GGA-PBEsol run on Fe₂Pd₆CuAg (Cm, #8) finished: V/N = 13.9 A^3/atom
GGA-PBEsol run on MnFe3 (P4/mmm) finished: V/N = 10.7 A^3/atom
r²SCAN run on Ti₇Ni₆ (R-3m, #166), +0.75% biaxial strain in the (0001) plane finished: V/N = 13.6 A^3/atom
r²SCAN run on ordered W₀.₇₅Mo₀.₂₅Ge₀.₅Si₁.₅ (Pm, #6) finished: V/N = 13.8 A^3/atom
GGA-PBEsol run on Ir₂GeB₂ (I4/mmm, #139) finished: V/N = 11.5 A^3/atom
rVV10 run on C14H16Cl2N2O6 (P-1), at 1 GPa finished: V/N = 8.9 A^3/atom [measured: C14H16Cl2N2O6 (P-1) at ambient pressure: volume = 9.91 Å³/atom (180 K, diffraction)]
HSE run on AgTeS₂ (Pmn2₁, #31), at 3 GPa finished: V/N = 22.7 A^3/atom
r²SCAN run on MgIn₂ZrN₄ (Pmm2, #25) finished: V/N = 14.1 A^3/atom
GFN1-xTB (tight binding) run on Pb₃MgSe₄ (R-3m, #166), +0.75% uniaxial strain along [1-100] finished: V/N = 24.5 A^3/atom
HSE run on Co₄ZnIn₃ (P4/mmm, #123) finished: V/N = 13.8 A^3/atom
GGA-PBEsol run on HfCo₄Ge₆ (I-42m, #121) finished: V/N = 14.5 A^3/atom
r2SCAN+rVV10 run on C₃₀H₁₂O₄ (P-1, #2) finished: V/N = 9.4 A^3/atom [measured: volume = 9.88 Å³/atom (298 K, diffraction)]
SevenNet-0 (machine-learned potential) run on SrAuSn₂ (Cmcm, #63) finished: V/N = 28.6 A^3/atom
LDA run on Y4NO3 (Pm-3m) finished: V/N = 13.3 A^3/atom
MACE-MPA-0 (machine-learned potential) run on Sc₃As₂Bi (P6₃/mmc, #194) finished: V/N = 22.6 A^3/atom
HSE12s run on Ti₃Ni₄ (I4/mmm, #139) finished: V/N = 12.8 A^3/atom [measured: Ti3Ni4 (R-3): volume = 13.23 Å³/atom (diffraction)]
rev-vdW-DF2 run on HfZrTaSe₆ (P3m1, #156), -0.5% biaxial strain in the (0001) plane finished: V/N = 23.6 A^3/atom
HSE run on Ag₄Au₅Mn (P2/m, #10) (remark: not the ground state) finished: V/N = 17.5 A^3/atom
PET-MAD-S 1.6 (machine-learned potential) run on YAu4Ag2 (I4/mmm) finished: V/N = 19.5 A^3/atom
HSE06+D3 run on B₂S₂O₉ (C2, #5), at 3 GPa finished: V/N = 10.0 A^3/atom
optB88-vdW+U run on CdNi₂Br₆ (P-31m, #162) finished: V/N = 26.0 A^3/atom
r²SCAN run on CeFeGa2 (Cmcm) finished: V/N = 18.0 A^3/atom
HSE06+D3 run on krypton (Im-3m, #229) finished: V/N = 56.3 A^3/atom
GGA-PBEsol run on YSH (P-6m2, #187) finished: V/N = 14.6 A^3/atom